When CaSO4 in F-43m is calculated with PBE+D3(BJ), the theoretical lowest direct bandgap is 5.029 eV.

We ran DFT (PBEsol) on cubic AsGa and found that its average volume per atom is 22.7 Å³/atom. Experimentally, it has a volume of 22.59 Å³/atom (diffraction).

We ran PET-OMAD-S (machine-learned potential) on YSc2In3N6 in Imm2 and found that its bulk modulus is 177 GPa.

When ZnTe in P6422 (+2.25% biaxial strain in the (0001) plane, other dimensions held) is calculated with HSE06@PBE, the theoretical energy band gap is 0.89 eV. In experiments on unstrained ZnTe (zinc blende, F-43m), the band gap is 2.25 eV.

We ran PET-OMAD-S (machine-learned potential) on NbW6 in #12 and found that its shear modulus (VRH average) is 107.1 GPa and its Young's modulus E in the Hill approximation is 284.1 GPa.

When Chevrel-phase Mo6NaSe8 is calculated with GFN1-xTB (tight binding), the density of electronic states g(E) within roughly 0.4 eV on either side of the Fermi level is 0.911 states/eV per atom.

When alpha-GeTe in R3m (+2.4% uniaxial strain along [0001]) is calculated with DFT (PBE), the softest optical mode frequency at q = 0 (negative if unstable) is 123.3 cm⁻¹.

When Co3CrSe4Tl2 in #115 (+3.6% shear strain between [110] and [001]) is calculated with rev-vdW-DF2 (remark: doubtful), the mean distance to the closest neighbouring atom is 2.534 angstrom, the min. Se–1NN distance is 2.337 angstrom and the first-shell Se bond distance (max.) is 2.394 angstrom.

We ran DFT (PBEsol) on double perovskite Ba2MgO6Os (at 3 GPa) and found that its a-axis lattice constant is 7.968 angstrom, its density ρ is 7.682 g/cm³, its mean distance to the closest neighbouring atom is 2.114 angstrom and its average of the 6 shortest interatomic distances from the Mg site is 2.065 angstrom. Experimentally, Ba2MgO6Os (Fm-3m) at ambient pressure has a = 8.076 Å (powder, 295 K, X-ray diffraction).

We ran DFT (PBE) on Al4Cr3Sn6 in #40 and found that its largest on-site spin moment is 2.590 Bohr magnetons.

We ran DFT (PBE) on Mo3PtS8 in #187 (remark: doubtful: it includes the strain energy of another functional's geometry) and found that its E_f is -0.56 eV/atom.

When B1 CsI (+1.5% biaxial strain in the (001) plane) is calculated with PBE+D3(BJ)+SOC, the directional harmonic mean hole mass ⟨1/mh*⟩⁻¹ is 1.091 m₀, the strain energy per atom is 2.160 meV per atom and the avg. in-plane stress (+ = tension) is 0.385 GPa.

We ran LAK on rock-salt LaTe in #225 and found that its average volume per atom is 35.9 Å³/atom. As measured, LaTe (Fm-3m) has a volume of 33.32 Å³/atom (diffraction).

We ran DFT (PBEsol) on B3P4Sb in #115 (on the lattice of B3AlP4) and found that its density of electronic states g(E) within roughly 0.2 eV on either side of the Fermi level is 0.386 states/eV per atom.

We ran LDA (VWN) on Ni4N in Pm-3m (+1% biaxial strain in the (110) plane, other dimensions held) and found that its density of electronic states g(E) within roughly 0.2 eV on either side of the Fermi level is 1.606 states/eV per atom, its spin polarization around the Fermi energy is -42.23 % and its largest on-site spin moment is 0.609 Bohr magnetons.

When ordered Ge0.375Si0.625 in #156 is calculated with GW (G0W0@PBE), the theoretical lowest direct bandgap is 1.162 eV.